compound  symmetry  system  functional  remark  result  expt.
orthorhombic Al2Pd3  Fmmm, #69  -  r²SCAN  -  ρ_calc 8.656 g/cm^3; average nearest-neighbor distance ⟨d_NN⟩ 2.560 Å; unit-cell parameter a 4.306 Å; unit-cell parameter b 4.310 Å; c 15.43 Å; mean distance d_avg of the 12 nearest atoms from the Al site 2.749 Å  -
tetragonal AlSb  P4/mmm, #123  -  GGA-PBEsol  -  E_f 0.18 eV per atom  AlSb (F-43m): formation enthalpy -12.034 kcal/mol (298 K)
hexagonal NiTe  -  +0.5% (0001) biaxial strain  MACE-MPA-0 (machine-learned potential)  -  V/N 18.8 Å³ per atom  unstrained NiTe (P63/mmc): volume 18.15 Å³/atom (diffraction)
tetragonal Ba2TiNbO6  P4/mmm, #123  -  SevenNet-0 (machine-learned potential)  -  G_H 81.05 GPa; E_Hill 207.1 GPa; elastic modulus C11 261.6 GPa; elastic modulus C12 95.65 GPa; elastic modulus C13 103.7 GPa; elastic modulus C33 268.2 GPa  -
trigonal CdZnSSe  P3m1, #156  +1.5% (11-20) biaxial strain  HSE06@PBE  -  theoretical minimum vertical band gap 1.483 eV  Cd0.5Zn0.5S0.5Se0.5 (wurtzite, P63mc): band gap 2.45 eV (film, 300 K, optical transmission)
rhombohedral FeAu2CdZn4  R-3m, #166  -  GGA-PBEsol  -  mean density of states in a window of roughly ±0.2 eV centred on E_F 0.522 states/eV per atom; spin polarization ratio near the Fermi energy -49.73 %; largest atomic spin magnetic moment 2.411 μB  -
L12 TaIr3  Pm-3m, #221  -  GGA-PBE  -  V/N 15.1 Å³ per atom  volume 14.70 Å³/atom (diffraction)
orthorhombic Nd2CrB4  Ibam, #72  -  GGA-PBE  -  E_f 0.17 eV per atom  -
tetragonal WRuAl3  I4mm, #107  -  GGA-PBE  -  V/N 14.6 Å³ per atom  -
monoclinic ZrW4Ti3Si8  Pm, #6  -  GGA-PBE  -  total magnetic moment per atom 0.01 μB/atom  -
ScInO3  R32  -  GGA-PBEsol  -  E_f -2.59 eV per atom  -
Ni2Cu3Al  Pm  -1.2% biaxial strain in the (001) plane  EAM (force field)  -  elastic strain energy 2.315 meV per atom; mean in-plane stress (negative in compression) -2.623 GPa  -
FeCoNi2  Pmm2  -  PET-OMat-S (machine-learned potential)  -  G_H 92.21 GPa; E_Hill 235.6 GPa  -
Ge4SSe3  Pm  -0.75% uniaxial strain along [010]  rev-vdW-DF2  -  V/N 22.8 Å³ per atom  -
trigonal BiPTe2  P3m1, #156  -  r2SCAN+rVV10  -  V/N 29.0 Å³ per atom  -
Sn2Ge2SSe3  Pm  -3% biaxial strain in the (001) plane  r²SCAN  doubtful: the gap is so narrow that the bands may be crossed or inverted  theoretical energy band gap 0.10 eV  -
monoclinic Cs4Cr2S5  Cm, #8  -  HSE  -  theoretical energy band gap 1.90 eV  -
trigonal Mn3PtNi2Sb3  P3m1, #156  -3% (0001) biaxial strain  SevenNet-0 (machine-learned potential)  -  V/N 17.9 Å³ per atom  -
BaCaZr2O6  Fm-3m  -  MACE-MPA-0+D3(BJ) (machine-learned potential)  -  E_f -3.38 eV per atom  -
monoclinic NbBr4  C2/m, #12  +4.5% (100) biaxial strain  r2SCAN+D3(BJ)  -  unit-cell parameter a 12.36 Å; unit-cell parameter b 7.484 Å; c 9.060 Å; ρ_calc 4.560 g/cm^3; average nearest-neighbor distance ⟨d_NN⟩ 2.541 Å; minimum first-shell distance around Br 2.462 Å  NbBr4 (C2/m): b = 7.182 Å (298 K, powder X-ray diffraction, on the paper's own axes); unstrained NbBr4 (phase not stated): density 4.72 g/cm³
orthorhombic Mg2NiCd2Zn  F222, #22  -  PET-OMat-S (machine-learned potential)  -  lowest optical phonon frequency at Γ (imaginary shown as negative) 35.22 cm⁻¹  -
TaW6N7  R-3  -  MACE-MPA-0 (machine-learned potential)  -  elastic modulus C11 367.1 GPa; elastic modulus C12 417.0 GPa; elastic modulus C13 303.2 GPa; elastic modulus C33 337.2 GPa; elastic modulus C44 -84.13 GPa  -
wurtzite CdTe  P63mc, #186  -  Stillinger-Weber (force field)  without LO-TO splitting  maximum zone-center phonon frequency (no LO-TO splitting) 204 cm⁻¹  CdTe (F-43m): highest zone-centre phonon 141 cm⁻¹ (Raman scattering)
rock-salt BaTe  Fm-3m, #225  -  GW (G0W0 from PBEsol)  -  theoretical minimum vertical band gap 3.042 eV  -